Calculated properties

InZrSc4 [Pmmm] was studied in DFT (r2SCAN), where its average volume per atom equals 23.6 Å^3/atom.

Al6YSr [Pmm2] was studied in DFT (r2SCAN), where its average volume per atom equals 21.4 Å^3/atom.

ZnNa2GeSe4 [I-4] was studied in r2SCAN+rVV10, where its average volume per atom equals 25.6 Å^3/atom.

Within DFT (r2SCAN), In2Zn2ScLa [P3m1] is found to have an average volume per atom of 22.9 Å^3/atom.

Sr2AmVO6 [Fm-3m] was studied in DFT (r2SCAN), where its average volume per atom equals 13.8 Å^3/atom.

Within DFT (r2SCAN), PbLiClF2 [Cmcm] is found to have an average volume per atom of 17.7 Å^3/atom.

Within DFT (r2SCAN), In2CuLa [I4/mmm] is found to have an average volume per atom of 23.8 Å^3/atom.

BiCe3O4 [P4/mmm] was studied in r2SCAN+U, where its average volume per atom equals 19.4 Å^3/atom.

In4NiLa [Cmcm] was studied in DFT (r2SCAN), where its average volume per atom equals 23.0 Å^3/atom. When In4NiLa (Cmcm) is measured, the volume is 22.78 Å³/atom (diffraction).

Within r2SCAN+rVV10, BaCaMnSe3 [Cmcm] is found to have an average volume per atom of 27.5 Å^3/atom.

Within DFT (r2SCAN), Zr3Cd3AgF20 [P6_3/m] is found to have an average volume per atom of 15.0 Å^3/atom. Measurements on it find a volume of 14.71 Å³/atom (diffraction).

Within DFT (r2SCAN), HfNb3Mn8 [Cm] is found to have an average volume per atom of 15.0 Å^3/atom.

PbBa2B6O12 [R-3c] was studied in DFT (r2SCAN), where its average volume per atom equals 13.4 Å^3/atom.

Ta2Cu3K3S8 [C2/c] was studied in r2SCAN+rVV10, where its average volume per atom equals 24.4 Å^3/atom.

Ni12As5 [I4/m] was studied in DFT (r2SCAN), where its average volume per atom equals 11.9 Å^3/atom.

La2Sr3N4 [C2/m] was studied in DFT (r2SCAN), where its average volume per atom equals 21.6 Å^3/atom.

Within DFT (r2SCAN), CdLiPO4 [Pnma] is found to have an average volume per atom of 11.6 Å^3/atom. Experimentally, CdLiPO4 (Pna21) has a volume of 11.54 Å³/atom (diffraction).

Within DFT (r2SCAN), Cu6La2CaBa3O14 [Cmm2] is found to have an average volume per atom of 13.3 Å^3/atom.

Pd4Mg2ScY [R-3m] was studied in DFT (r2SCAN), where its average volume per atom equals 17.9 Å^3/atom.

Within DFT (r2SCAN), FeTa5 [C2/m] is found to have an average volume per atom of 16.8 Å^3/atom.

Within DFT (r2SCAN), Ni2FeLa [P6_3/mmc] is found to have an average volume per atom of 17.9 Å^3/atom.

Within DFT (r2SCAN), BaIrIn [P21/c] is found to have an average volume per atom of 29.9 Å^3/atom.

AlCu3Ba4 [Pmm2] was studied in DFT (r2SCAN), where its average volume per atom equals 33.0 Å^3/atom.

Within DFT (r2SCAN), K5O2Cl [I4/mcm] is found to have an average volume per atom of 23.8 Å^3/atom.

AlZrFe2 [Pmma] was studied in DFT (r2SCAN), where its average volume per atom equals 15.4 Å^3/atom.

Hf3O3N2 [Cmc2_1] was studied in DFT (r2SCAN), where its average volume per atom equals 14.0 Å^3/atom.

Within DFT (r2SCAN), IrRu2Ti3 [P4/mmm] is found to have an average volume per atom of 14.6 Å^3/atom.

Within r2SCAN+rVV10, CsMnSbS3 [Cmcm] is found to have an average volume per atom of 27.3 Å^3/atom.

Zr4HfMg2 [Cmmm] was studied in DFT (r2SCAN), where its average volume per atom equals 23.5 Å^3/atom.

Within DFT (r2SCAN), Ga4IrCo3 [I4/mmm] is found to have an average volume per atom of 12.3 Å^3/atom.

WCr5 [Cmmm] was studied in DFT (r2SCAN), where its average volume per atom equals 13.2 Å^3/atom.

Sr3Na3SbAs2 [P-62m] was studied in r2SCAN+rVV10, where its average volume per atom equals 28.1 Å^3/atom.